CuO (No. 131), (101) face, 5.1 Å slab by PBE+D3 -> work function Φ 5.57 eV; vs experiment: CuO (tenorite, C2/c): work function 5.3 eV
Sr₂HfTiO₆ (No. 87) by SevenNet-0 (machine-learned potential) -> volume per atom 13.1 Å³/atom
GeSb₂Te₄, 2D sheet by DFT-PBEsol (remark: doubtful) -> electron affinity χ 4.71 eV
LaOI (P4/nmm) by DFT-PBEsol -> unit cell dimension a 4.112 Å, unit-cell edge length c 9.197 Å; vs experiment: a = 4.144, c = 9.126 Å
Cs3KSe6 (Cm) by DFT-PBE -> hole effective mass (harmonic mean over directions) 2.229 m_0, G_VRH 5.56 GPa, E_Hill 13.96 GPa, highest Γ-point phonon frequency of the simulation cell 238.4 cm-1, energy of mixing ΔE_mix (reference states: Cs₂Se₃ and K₂Se₃, both in space group Cmc21) 13.00 meV atom⁻¹, polycrystalline Poisson's ratio ν (Hill average) 0.256
ordered Na₀.₅Li₂.₅P (No. 156), (11-20) face, 6.5 Å slab by hybrid DFT (HSE06) -> theoretical direct gap E_g,dir 1.549 eV
PbAs₂O₆ (No. 162), Ti substituting for As, 1 of 6 replaced by DFT-PBEsol -> substitutional energy -3.92 eV
NbMoN₂ (No. 44), S substituting for N (next to 4 Mo and 2 Nb), with 12.5% sulfur by DFT-PBE -> D(E) averaged from about 0.4 eV below to about 0.4 eV above E_F 0.425 states/eV per atom
CaMgC₄ (No. 8) by DFT-PBE -> unit cell dimension a 6.981 Å, b-axis lattice constant 3.676 Å, unit-cell edge length c 6.961 Å
BiScSTe₂ (No. 160), 2D sheet, 2-layer slab by PET-OMat-S+D3(BJ) (machine-learned potential) -> energy of cleavage 0.67 J/m²
ordered IrSi₀.₂₅Ge₀.₇₅ (No. 146), Sb substituting for Si, 1 of 4 replaced by vdW-DF-cx (remark: doubtful: it includes the strain energy of another functional's geometry) -> substitutional energy 1.83 eV
ordered Si₀.₅Ge₀.₂₅Sn₀.₂₅ (No. 115), Ga substituting for Sn, biaxial ε_∥ = +2% on (001), doping level 1/8 by MACE-MPA-0 (machine-learned potential) -> substitutional energy -0.03 eV
Ge₅SSe₂Te₂ (No. 8), (010) face, 6.0 Å slab by DFT-PBEsol (remark: doubtful: the cell's symmetry or starting geometry may have kept it from a lower structure) -> ionization energy 4.84 eV
ZrTe₂ (No. 164), Ta substituting for Zr, 25% Ta-doped, under +1.5% (0001) epitaxial strain by PBE+D3(BJ) -> D(E) averaged from about 0.4 eV below to about 0.4 eV above E_F 0.429 states/eV per atom
BaSrZrNbO₆ (No. 216), neutral Zr on the Sr site, 40-site supercell, all Δμ = 0 relative to the elemental phases by DFT-PBE (remark: doubtful: it includes the strain energy of another functional's geometry) -> defect formation energy 5.60 eV
LiBr (I4/mmm), neutral H interstitial, under +2% of biaxial strain in the (001) plane, 32-atom cell by r2SCAN+D4 -> net spin magnetic moment per cell 1 μB, largest local spin magnetic moment μ_spin 0.328 μB